First-principles data

Q: What does SevenNet-l3i5+D3(BJ) (machine-learned potential) give for NbTaY₆O₁₄ in C2/m?
A: The mean atomic volume is 13 Å3/atom.

In the lab, LiBr (Fm-3m) shows a volume of 20.81 Å³/atom (diffraction).
Task: estimate the RPBE+D3 result for zinc-blende LiBr.
Answer: mean atomic volume 25 Å3/atom

Q: What does r2SCAN meta-GGA give for Nb6CN5 in P2/m?
A: The mean atomic volume is 11 Å3/atom.

Q: What does DFT (PBEsol) give for AlGa₅P₃As₃ in Pmm2 (-1% uniaxial strain parallel to [001])?
A: The mean atomic volume is 21 Å3/atom.